DFT results

At the DFT-PBE level, a neutral Si vacancy (site 1 of 5) in W3GeSi5 (Cm) (27-atom cell, from the pure elements) shows a defect formation energy of 2.48 eV.
According to DFT-PBEsol, an Al2CTe(11-20) slab (R3m, no. 160) (t_film = 10.8 Å) has an electron affinity (EA) of 4.06 eV.
At the DFT-PBEsol level, a CsCl-type ScRu(110) slab (t_film = 18.2 Å) (remark: doubtful: it includes the strain energy of another functional's geometry) shows a surface energy of 2.21 J m-2.
At the DFT-PBEsol level, the neutral V_Al defect in InGaAlSb3 (P3m1, no. 156) (24-atom host supercell, chemical potentials taken from the elemental phases) (remark: doubtful) shows a defect formation energy of 1.78 eV.
According to RPBE, MnP (Pnma, no. 62) has a density of electronic states g(E) within roughly 0.2 eV on either side of the Fermi level of 0.539 states/eV per atom, a spin polarization P close to the Fermi level of -43.81 % and a largest atomic spin magnetic moment of 1.425 μB. Experiment gives it an ordered moment of 1.3 μB (for Mn).
According to DFT-PBE, the (0001) surface of AuAg3 (P63/mmc) (4.8 Å film) has a workfunction of 4.60 eV.
At the rev-vdW-DF2 level, a sheet of Sn2SSe2Te (Pm) (2 layers) (remark: doubtful) shows a workfunction of 5.60 eV.
At the PBE+D3(BJ) level, SnSSe (Cm, no. 8) shows an average interlayer spacing of 5.928 Å.